DFT results

Calculations on In8Sn3 in C2/m with optB88-vdW (remark: doubtful: the k-mesh, or the interpolation on it, may be too coarse) yield a N(E) within ~0.4 eV of EF of 0.426 states/eV per atom. With HSE06@PBE, we obtain for InGaN2 in R3m a calculated lowest direct bandgap of 1.152 eV. Experimentally, In0.5Ga0.5N (alloy, wurtzite, P63mc) has a band gap of 1.75 eV (film, 295 K, optical absorption). With r²SCAN+SOC, we obtain for Ta4C3P in R-3m a N(E) within ~0.2 eV of EF of 0.370 states/eV per atom. Calculations on Sr2LuInTe4 in Cmmm (P2/m ordering, 62% unlike pairs) with r2SCAN yield a mass per unit volume of 5.663 g/cc and a mean NN distance of 3.196 Å. With PBEsol, we obtain for LaErCu2Si2 in P-3m1 a length of lattice vector a of 4.152 Å, a lattice constant c of 7.693 Å, a mass per unit volume of 7.077 g/cc and a mean NN distance of 2.616 Å. Calculations on AsS2 in P-3m1 with HSE12s (remark: doubtful) yield a ⟨vF⟩ of 5.948 10⁵ m/s. With HSE06, we obtain for IrCo2 in Fd-3m a magnetic moment of 1.64 μ_B/atom. Calculations on Nb5Sn in Cmmm with HSE06 yield a softest optical mode frequency at q = 0 (negative if unstable) of 96.42 1/cm. With revTPSS, we obtain for NbWMn2 in Fm-3m a N(E) within ~0.2 eV of EF of 0.772 states/eV per atom and a ⟨vF⟩ of 3.207 10⁵ m/s. With AM05, we obtain for RbLiHgTe2 in I-4m2 a volume of 31.9 Å^3/atom. With rev-vdW-DF2, we obtain for bismuth diselenide in C2/m ((001) biaxial strain, ε = +1.5%) a harmonic average of the effective mass of holes over crystal directions of 0.221 m₀, a strain energy of 3.634 meV per atom and an average in-plane stress (σxx + σyy)/2 (tensile > 0) of 1.404 GPa. Calculations on K2CaPbCl6 in Fm-3m with LDA yield a harmonic average of the effective mass of holes over crystal directions of 1.052 m₀. Calculations on RuAuCu4 in Pmmm with PET-OMat-S (machine-learned potential) (remark: without LO-TO splitting) yield a maximum zone-center phonon frequency (no LO-TO splitting) of 230 1/cm. With PBEsol, we obtain for Li2HgGeS2Se2 in Fmm2 ((001) biaxial strain, ε = +2%) an electron effective mass m* of 0.16 m₀. Calculations on Co3Ni2Cu2 in R3m with PET-OMat-S (machine-learned potential) yield a Voigt–Reuss–Hill shear modulus of 78.99 GPa, a Young's modulus E in the Hill approximation of 206.2 GPa, an elastic modulus C11 of 316.5 GPa, an elastic modulus C12 of 124.5 GPa, an elastic modulus C13 of 95.28 GPa and an elastic modulus C33 of 327.1 GPa. With TPSSh, we obtain for BeAs2 in C2/c a calculated lowest direct bandgap of 0.991 eV. With r²SCAN+rVV10, we obtain for Ti3VSe8 in P-3m1 a calculated bandgap energy of 0.00 eV. Calculations on TaW2Ag in Fm-3m with r²SCAN+SOC (remark: doubtful) yield a ⟨vF⟩ of 2.007 10⁵ m/s. Calculations on In4GaSb5 in I-4 with SevenNet-l3i5+D3(BJ) (machine-learned potential) yield a softest optical mode frequency at q = 0 (negative if unstable) of 37.88 1/cm. Calculations on Pb2SBr2 in R-3m with LDA yield an elastic modulus C33 of 46.12 GPa, an elastic modulus C44 of 21.30 GPa and a νH of 0.299. Calculations on monoclinic Cu2SiS3 in Cc (+3% biaxial strain in the (001) plane, other dimensions held) with HSE06 yield a mean NN distance of 2.203 Å, a minimum first-shell coordination distance d_min of Cu of 2.316 Å and a first-shell Cu bond distance (max.) of 2.538 Å. With TM, we obtain for BeCuGaSe3 in Cc (remark: doubtful: it includes the strain energy of another functional's geometry) an energy per atom referenced to the Cm-ordered phase with 71% unlike pairs of -1.218 meV per atom. Calculations on bcc tantalum ((111) biaxial strain, ε = +0.5%) with EAM (force field) yield a strain energy of 0.911 meV per atom and an average in-plane stress (σxx + σyy)/2 (tensile > 0) of 1.643 GPa. Calculations on Cd4Zn2S3Te3 in Cm with Stillinger-Weber (force field) yield a volume of 27.0 Å^3/atom. Calculations on tin(IV) fluoride in C2/c with LDA (VWN) yield a calculated lowest direct bandgap of 3.190 eV. With Stillinger-Weber (force field), we obtain for Zn6Hg2S6TeSe in Imm2 a volume of 22.6 Å^3/atom. With r²SCAN+D3(BJ), we obtain for SNF3 in Pnma (at 4 gigapascals) an electron effective mass m* of 0.76 m₀. Calculations on ZnLuAlSe4 in I-4 with HSE06 yield an E_form of -1.22 eV per atom. Calculations on FeCoNi6 in Cmcm ((010) biaxial strain, ε = +0.5%) with MEAM (force field) yield a strain energy of 0.398 meV per atom and an average in-plane stress (σxx + σyy)/2 (tensile > 0) of 1.140 GPa. With r²SCAN+SOC, we obtain for Mg2InN in R-3m a volume of 16.9 Å^3/atom. Calculations on TaW7 in C2/m (uniaxial [100] strain of -1.6%) with PBEsol yield a N(E) within ~0.2 eV of EF of 0.383 states/eV per atom, a strain energy of 4.523 meV per atom and a tension-positive uniaxial stress of -5.946 GPa. Calculations on PtNi7 in P-6m2 (uniaxial [11-20] strain of +1.5%) with MS-B86bl yield a magnetic moment of 0.66 μ_B/atom.